Calculated properties

Q: What does AM05 give for K2Na2STe in P4mm?
A: The calculated minimum direct band gap is 2.018 eV.

Q: What does r2SCAN+D3(BJ) give for MgAu2O4 (magnesium gold oxide) in I41/a?
A: The harmonic mean of the directional hole effective masses is 0.889 mₑ.

Task: estimate the PET-OMAD-S (machine-learned potential) result for Cs2GeCl5I in I4mm.
Answer: bulk modulus B 11 GPa

Task: estimate the SevenNet-l3i5 (machine-learned potential) result for Mg3HgS4 in Cmmm.
Answer: heat of formation -1.00 eV atom⁻¹

Q: What does r²SCAN give for SnPb3O8 in Pm (remark: doubtful: the gap is so narrow that the bands may be crossed or inverted)?
A: The calculated E_gap is 0.11 eV.

In experiments on unstrained YCuO2 (phase not stated), the optical gap is 3.5 eV.
Q: What does MS-B86bl give for 2H-YCuO2 in P63/mmc (uniaxial strain ε = +0.8% along [0001])?
A: The calculated E_gap is 2.73 eV.

Task: estimate the mBEEF result for La2TeH4 in R-3m.
Answer: heat of formation -0.95 eV atom⁻¹

Task: estimate the r2SCAN+D3(BJ) result for Na3TaSe3S in Cm.
Answer: V/N 30.2 Å3/atom

In experiments on TiO2 (Pbca), the volume is 10.72 Å³/atom (diffraction).
Q: What does CHGNet 0.3.0 (machine-learned potential) give for brookite TiO2 in Pbca?
A: The V/N is 11.0 Å3/atom.

Task: estimate the r²SCAN result for Ni3ZnC in Pm-3m (+1.6% biaxial strain in the (001) plane, other dimensions held) (remark: without LO-TO splitting).
Answer: highest phonon wavenumber at q = 0 (without LO–TO splitting) 605 1/cm

Task: estimate the GGA-PBEsol result for RbLi2YCl6 (rubidium lithium yttrium chloride) in R-3 (external pressure of 2 GPa).
Answer: ε(0) 6.6

Q: What does GGA-PBEsol give for Cd2Zn3S2Se3 in R3m?
A: The me* is 0.09 mₑ.

Task: estimate the PET-OMat-S (machine-learned potential) result for Ta2Mn2IrRh3 intermetallic in Fmmm.
Answer: G_VRH 111.0 GPa, Hill Young's modulus EH 279.0 GPa, highest zone-center phonon frequency of the computed cell 254.8 1/cm, alloy formation enthalpy from the P4/mmm parent compounds TaMnIr2 and TaMnRh2 -5.103 meV/atom, Hill-averaged Poisson ratio 0.256 and polycrystalline P-wave velocity 4.954 km/s

Task: estimate the r²SCAN result for Pb2SSe in I-42d.
Answer: V/N 38.0 Å3/atom

Q: What does GGA-PBEsol give for Al2TeSe4 in I4/m?
A: The harmonic mean of the directional hole effective masses is 0.869 mₑ, the G_VRH is 22.02 GPa, the Hill Young's modulus EH is 50.57 GPa, the stiffness matrix element C11 is 51.57 GPa and the stiffness matrix element C12 is -4.35 GPa.

Q: What does BEEF-vdW give for BaLu3 intermetallic in P4/mmm (with the lattice vectors of BaLa3)?
A: The D(E) averaged from about 0.2 eV below to about 0.2 eV above EF is 2.182 states/eV per atom and the average Fermi velocity is 1.639 10⁵ m/s.

Q: What does HSE give for ReSi (rhenium silicide) in P213?
A: The lowest zone-centre optic mode frequency (negative when imaginary) is 132.2 1/cm.

In experiments on ZrGe2 (Cmcm), the volume is 17.78 Å³/atom (diffraction).
Task: estimate the HISS+SOC result for ZrGe2 in P21/m.
Answer: V/N 17.9 Å3/atom

Task: estimate the r²SCAN result for NaIn2GaCl4 (sodium indium gallium chloride) in P2/m.
Answer: V/N 28.4 Å3/atom

Task: estimate the HSE result for BaCdAsH in P4/nmm.
Answer: heat of formation -0.73 eV atom⁻¹

Task: estimate the WC result for delafossite PdCoO2 in R-3m.
Answer: heat of formation -0.91 eV atom⁻¹

Q: What does DD-RSH-CAM give for NaCaLaBr6 (sodium calcium lanthanum bromide) in P3?
A: The calculated E_gap is 6.22 eV.

Task: estimate the PET-OMat-S (machine-learned potential) result for Ru2AuAl3 in P4/mmm.
Answer: lowest zone-centre optic mode frequency (negative when imaginary) 72.31 1/cm

Task: estimate the MN12-SX result for Cd5STe4 in R3m.
Answer: calculated minimum direct band gap 1.042 eV

Task: estimate the r2SCAN+D3(BJ) result for LiNaSO4 in I-4.
Answer: heat of formation -2.03 eV atom⁻¹

Task: estimate the GW (G0W0 from HSE06) result for AlVO4 in F-43m.
Answer: calculated minimum direct band gap 7.318 eV

Task: estimate the HSE result for Ta4CoSi (tantalum cobalt silicide) in I422 (uniaxial strain ε = +0.8% along [110]).
Answer: V/N 15.7 Å3/atom

Q: What does DFT-LDA give for ZrVI6 (zirconium vanadium iodide) in P-31m (remark: not the ground state)?
A: The V/N is 33.8 Å3/atom.

Q: What does WC give for Ta2WCN2 in Cm?
A: The calculated E_gap is 0.00 eV.

Task: estimate the GGA-PBEsol result for LaGaOSe2 in Pbcm.
Answer: average high-frequency dielectric constant 8.591 and isotropically averaged refractive index n(λ → ∞) 2.931

Task: estimate the GGA-PBEsol result for B2S3 in Cmc21 (uniaxial strain ε = +0.5% along [100]).
Answer: strain energy Es 0.176 meV/atom and uniaxial stress (tension positive) 0.813 GPa

Q: What does r2SCAN+rVV10 give for Ni7Ge (nickel germanide) in Fm-3m (biaxially strained by +3.6% in the (001) plane)?
A: The net magnetization is 0.47 Bohr magnetons per atom.